Within r²SCAN, LiBeN (I4/mcm) is found to have a magnetization M of 0.00 μB per atom.
In the lab, MgFe2O4 (P4122) shows a volume of 9.98 Å³/atom (diffraction). Within r²SCAN, MgFe2O4 (magnesium ferrite) (R-3m) is found to have a mean atomic volume of 10.6 Å³/atom.
Within r²SCAN, hafnium vanadium carbide (HfVC) (P4/nmm) is found to have a site magnetic moment (max.) of 0.84 μB, a saturation magnetisation μ_0M_s of 0.00 T, an absolute DOS spin polarization at EF of 0.0 % and an energy change from FM to the most stable non-FM ordering of -37 meV per magnetic atom.
LiSnCl3 (lithium tin trichloride) (R3c) was studied in rev-vdW-DF2, where its ρ equals 3.17 g/cm^3.